Computed values

1. CHf4N5Zr2 (#8): GGA-PBEsol formation energy -1.84 eV atom⁻¹
2. AlInP2 (#156): TPSS directionally averaged hole effective mass (harmonic mean) 0.318 m_e
3. TaV (Cmmm), (100) surface, 9.6 Å film: GGA-PBEsol vacuum work function 3.79 eV
4. Bi2InSbSe3Te3 (#8): PBE+D3(BJ) mean bond length at the Te site for 3-fold coordination 3.020 Å, mean bond length at the Se site for 3-fold coordination 2.875 Å
5. tribarium silicate (Ba3SiO5) (#140): vdW-DF-cx (remark: doubtful: it includes the strain energy of another functional's geometry) formation energy -3.24 eV atom⁻¹
6. Al4P2AsSb (R3m), Se substituting for Sb, 1 in 4: r2SCAN+D3(BJ)-ATM calculated maximum bandgap in the neighbourhood of the Fermi energy 0.856 eV, calculated HOMO-LUMO gap 0.000 eV
7. (100)-oriented Al2Ga3Sb5 surface (#119), film thickness 8.8 Å: PBE+D3(BJ) electron affinity χ 3.85 eV
8. lithium iron arsenide (LiFeAs) (#129), (100) face, film thickness 3.8 Å: revPBE magnetization M 0.78 μ_B/atom
9. quartz (silicon dioxide) (#152): HSE06@PBE calculated minimum direct energy gap 7.845 eV [measured: SiO2 (P42/mnm): optical gap 8.75 eV (single crystal, 290 K, optical absorption threshold)]
10. (001)-oriented germanium-I surface, 10.0 Å slab, dangling bonds saturated with H: GGA-PBEsol electron affinity χ 3.62 eV
11. alpha-stannous oxide (#129): vdW-DF-C09 electronic density of states near the Fermi level (within about 0.2 eV) 0.033 states/eV per atom
12. (010)-oriented CoFe3NiPd surface (#38), film thickness 7.3 Å: AM05 magnetization M 1.83 μ_B/atom
13. CuAl7 (P2/m), Sn substituting for Al (site 2 of 5), 1 in 28: GGA-PBEsol a 4.877 Å, b 2.863 Å, c-axis lattice parameter 9.199 Å, average distance from the dopant site to its 12 nearest neighbors 2.927 Å, volume change per atom 1.975 %
14. theta-tantalum mononitride: GGA-PBE electronic density of states near the Fermi level (within about 0.4 eV) 0.050 states/eV per atom
15. CoNiPd, (11-20) slab, approximately 8 Å thick, with Fe on the outermost Pd sites: r²SCAN electronic density of states near the Fermi level (within about 0.2 eV) 0.881 states/eV per atom, spin polarization P close to the Fermi level -64.63 %, largest on-site spin moment 3.321 μB
16. (100)-oriented C4Mo3W surface (#44), film thickness 7.2 Å: GGA-PBEsol (remark: doubtful) electronic density of states near the Fermi level (within about 0.2 eV) 0.410 states/eV per atom
17. N2TaTi (#164), V_Ti^{×}, 36-atom supercell, referenced to the pure elements: MACE-MPA-0 (machine-learned potential) ΔEf 2.31 eV
18. yttrium orthoaluminate (YAlO3) (#167): GGA-PBE directionally averaged hole effective mass (harmonic mean) 0.955 m_e
19. Si8Ti3Zr (#38), Al_Si (next to 2 Si, 4 Ti and 2 Zr), substitution level 1/24: r²SCAN a 7.210 Å, b 3.582 Å, c-axis lattice parameter 13.84 Å, average distance from the dopant site to its 8 nearest neighbors 2.688 Å, volume change per atom 0.250 %
20. HfPt2SSe5 (#8), freestanding sheet, 1-layer-thick film: LDA (remark: doubtful: it includes the strain energy of another functional's geometry) formation energy -0.65 eV atom⁻¹
21. (100)-oriented GeO4Sn surface (#31), film thickness 9.3 Å: PBE+D3(BJ) electron affinity χ 6.31 eV
22. (101)-oriented collapsed tetragonal Ca122 surface, film thickness 11.0 Å: GGA-PBEsol (remark: doubtful) vacuum work function 4.63 eV [measured: CaFe2As2 (122-type iron arsenide, I4/mmm): work function 2.7 eV ((001) face, photoemission spectroscopy)]
23. (001)-oriented body-centered tetragonal indium surface, film thickness 11.4 Å: PW91 vacuum work function 3.91 eV [measured: In (I4/mmm): work function 4.12 eV]
24. HfN2V (#187): r²SCAN a 3.579 Å, c-axis lattice parameter 4.323 Å